Simulation summary

formula  symmetry  case  functional  remark  result  expt.
boron monosulfide  P63/mmc  -  DFT-HSE06  -  electronic DOS in a window of about ±0.2 eV centered on the Fermi energy 0.148 states/eV per atom  -
HfGeSi2O8  P3  -0.8% biaxial strain in the (0001) plane  DFT-r2SCAN  -  effective mass of electrons 0.61 m₀  -
Cs5AuCl4  C2/m  -  DFT-HSE06  -  ⟨d_NN⟩ (Cs site, 6-fold coordination) 3.558 angstrom  -
Cl6 Cs1 Ir1 Ni1  P312  -  DFT-HSE06  -  magnetic moment per atom 0.2 μ_B/atom  -
Co5 Cu2 Ni3  Amm2  -  EAM (force field)  -  G_H 67.98 GPa; Young's modulus (Voigt–Reuss–Hill average) 179.5 GPa; Poisson's ratio ν_H in the Hill approximation 0.321; polycrystalline P-wave velocity 5.391 km s⁻¹; polycrystalline shear wave velocity 2.771 km s⁻¹; Θ_D (elastic) 412.8 K  -
MnV2S2Se2  C2/m  spins parallel  DFT-HSE06  -  calculated VBM–CBM gap 0.0 eV  -
Ir6 Ta1 W1  P-6m2  -  BEEF-vdW  -  volume 15 Å³ per atom  -
Fe2 Mn1 Ni2 Pt1  P4mm  -1% biaxial strain in the (001) plane  DFT-r2SCAN  doubtful  magnetic moment per atom 0.0 μ_B/atom  -
O6 Sr2 Ta1 Zr1  Fm-3m  -  DFT-HSE06  -  compression modulus 183 GPa  -
InGaZnO4  R3m  +3% biaxial strain in the (11-20) plane, other dimensions held  DSH  -  calculated VBM–CBM gap 3.6 eV  unstrained InGaZnO4 (R-3m): band gap = 3.5 eV (single crystal)
B1 Mn1 Si1  P21/m  -  optPBE-vdW  doubtful: it includes the strain energy of another functional's geometry  ΔH_f -0.3 eV per atom  -
Cs1 Hg1 Se3 Y1  Cmcm  +1.5% uniaxial strain along [010]  M08-HX  -  calculated E_g^dir 4.539 eV  unstrained Cs1 Hg1 Se3 Y1 (Cmcm): band gap = 2.54 eV (single crystal, (001) face, single-crystal optical absorption)
2H-barium nickel trioxide  P63/mmc  -2% biaxial strain in the (11-20) plane  PET-OMAD-S+D3(BJ) (machine-learned potential)  -  volume 12 Å³ per atom  unstrained BaNiO3 (P63/mmc): volume = 13.20 Å³/atom (diffraction)
C2H4N4  P21/c  at 0.5 GPa  optB88-vdW  doubtful  effective mass of electrons 1.46 m₀  -
Ca3 Cu3 Ga6 Si1 Sn2  C2  at 3 GPa  PET-OMat-S (machine-learned potential)  -  volume 19 Å³ per atom  -
Au1 La2 Li1 O2 Te2  P-4m2  on the lattice of LiLa2AuO2Se2  DFT-PBEsol  -  calculated E_g^dir 1.201 eV  -
As1 Bi1 Ir2 S2  P21  -  DD-RSH-CAM  -  calculated VBM–CBM gap 1.5 eV  -
Hg3 S2 Se1  P63mc  -  PET-OMat-S (machine-learned potential)  -  elastic tensor component C44 13.64 GPa; Poisson's ratio ν_H in the Hill approximation 0.348; polycrystalline P-wave velocity 2.998 km s⁻¹; polycrystalline shear wave velocity 1.448 km s⁻¹; Θ_D (elastic) 159.1 K  -
Pb7 S1 Se4 Te2  R-3m  +1.6% uniaxial strain along [11-20]  DFT-r2SCAN  -  c-axis length 75.24 angstrom; ρ_calc 7.937 g/cm^3; ⟨d_NN⟩ 3.093 angstrom; shortest bond length from Pb to its first coordination sphere 3.014 angstrom; longest Pb bond length in the first coordination shell 3.241 angstrom; mean strain normal to the load axis -0.500 %  -
Be2 Hg2 S3 Te1  Cm  -  DFT-PBEsol  -  strong-absorption onset (α = 10 μm⁻¹) 2.244 eV; reflectance at 589 nm 29.37 %; 589 nm refractive index 3.315; Im(ñ) at 589 nm 0.391; 193 nm refractive index 2.065; Im(ñ) at 193 nm 2.265  -
HBr  Fm-3m  -  r2SCAN+D3(BJ)  -  electronic DOS in a window of about ±0.2 eV centered on the Fermi energy 0.399 states/eV per atom; ⟨v_F⟩ 3.790 10⁵ m/s; total energy with respect to the Cmc21 structure 1153 meV/atom  -
Ba1 F6 Ru1  R-3m  -  SOGGA  doubtful: it includes the strain energy of another functional's geometry  ΔH_f -2.6 eV per atom  -
Pt1 Y2  Pnma  +1% biaxial strain in the (100) plane  PET-MAD-S 1.6 (machine-learned potential)  -  energy relative to the unstrained structure 1.684 meV/atom; average in-plane stress (σ_xx + σ_yy)/2 (tensile > 0) 1.077 GPa  -
Al1 P1 Se2 Te2  P1  -  DFT-PBEsol  -  G_H 12.16 GPa; Young's modulus (Voigt–Reuss–Hill average) 30.60 GPa; Poisson's ratio ν_H in the Hill approximation 0.258; polycrystalline P-wave velocity 2.843 km s⁻¹; polycrystalline shear wave velocity 1.624 km s⁻¹  -
AgHF2  P63/mmc  +2.4% biaxial strain in the (0001) plane, other dimensions held  DFT-PBEsol  doubtful  orientationally averaged effective hole mass (harmonic average) 5.191 m₀  -
Cu3 La2 Pt1 Y2  Pmm2  Pmm2 order with 25% unlike pairs  DFT-PBEsol  -  electronic DOS in a window of about ±0.4 eV centered on the Fermi energy 0.869 states/eV per atom; relative energy vs. the Pmm2 ordering with 75% heteroatomic pairs 0.045 meV/atom  -
Au1 Mg1 Si2 Sr1  I-4m2  -  r2SCAN-L  -  electronic DOS in a window of about ±0.2 eV centered on the Fermi energy 0.235 states/eV per atom  -
Hg1 Mg2 Te5 Zn2  I-4m2  -  DFT-PBEsol  -  calculated VBM–CBM gap 0.9 eV  -
Bi2 Sb2 Sc2 Se9  Cm  -  PET-OMAD-S+D3(BJ) (machine-learned potential)  -  volume 25 Å³ per atom  -
As1 Ge1 P1 Sn1 Zn1  P1  +2% biaxial strain in the (001) plane  DFT (LDA)  -  energy relative to the unstrained structure 6.987 meV/atom; average in-plane stress (σ_xx + σ_yy)/2 (tensile > 0) 2.577 GPa  -
Ga1 Ge1 Mn1  P4/nmm  +3.6% biaxial strain in the (001) plane, other dimensions held  LDA+SOC  -  calculated VBM–CBM gap 0.0 eV  -
HfW2VO8  C222  on the lattice of HfTi2VO8  DFT-PBEsol  -  magnetic moment per atom 0.1 μ_B/atom  -